Simulation summary

Ti$_2$NbCu [Fm-3m]; SevenNet-0 (machine-learned potential); incompressibility 133 GPa
2H-CuAlO2 [P63/mmc], at 12 GPa; HSE; computed bandgap energy 3.8 eV
rhombohedral Ca₂CuB [R3m]; mBEEF (remark: doubtful); average Fermi velocity 3.473 10⁵ m/s
RbYO$_2$ [P6$_3$/mmc]; r²SCAN; conduction-band effective mass 0.63 m₀
LiIrBi$_2$O$_6$ [R3], -2.4% (11-20) biaxial strain; LAK; computed bandgap energy 0.0 eV
Cu$_2$Zn$_3$ [P-3m1]; rSCAN; mean density of states in a window of roughly ±0.2 eV centred on E$_F$ 0.339 states/eV per atom
rutile WO$_2$, -0.5% (100) biaxial strain; r²SCAN; volume per atom 11 Å^3/atom [expt.: unstrained WO2 (P21/c): volume = 11.09 Å³/atom (diffraction)]
PrNiSi [P4/nmm]; SevenNet-0 (machine-learned potential); volume per atom 19 Å^3/atom
NaLiCdSnTe$_4$ [I-4]; PET-MAD-S 1.6+D3(BJ) (machine-learned potential); formation energy -0.7 eV atom⁻¹
CaMg$_3$C$_6$ [Pm]; GGA-PBEsol; static k value 11
CaY$_2$SnO$_6$ [R3], +4.5% (10-10) biaxial strain, out-of-plane dimension fixed; B3PW91; computed bandgap energy 5.1 eV
ordered RbCaAs$_{0.5}$Sb$_{0.5}$ [P4mm]; PET-MAD-S 1.6 (machine-learned potential); formation energy -1.0 eV atom⁻¹
LaRh$_2$Si$_2$P [I4/mmm]; MACE-MPA-0 (machine-learned potential); C44 22.51 GPa; ν$_{VRH}$ 0.317
baddeleyite-type TiO$_2$ [P2$_1$/c]; r²SCAN; volume per atom 10 Å^3/atom [expt.: volume = 8.68 Å³/atom (diffraction)]
Ca$_2$VO$_3$ [Immm], uniaxial strain ∥ [010]: +0.8%; r²SCAN+D3(BJ); maximum site-projected spin moment 2.321 μB; strain-induced change in total energy 0.669 meV/atom; uniaxial stress (+ tensile, − compressive) 2.186 GPa
Ba2Sr2P2O [I4/mmm], +2% biaxial strain in the (001) plane, other dimensions held; HSE; average distance from each atom to its closest neighbor 2.835 angstrom; shortest bond length from Sr to its first coordination sphere 2.481 angstrom; distance from Sr to its farthest first-shell neighbor 2.481 angstrom